First-principles data

Within DFT-r2SCAN, AlRhTa (space group Imma) is found to have a formation enthalpy of -0.61 eV per atom. CsPbBr3 (space group R-3c) (-3% biaxial strain in the (0001) plane) was studied in MACE-MPA-0+D3(BJ) (machine-learned potential), where its V/N equals 40.1 Å³ per atom. Experimentally, unstrained CsPbBr3 (Pnma) has a volume of 39.83 Å³/atom (diffraction).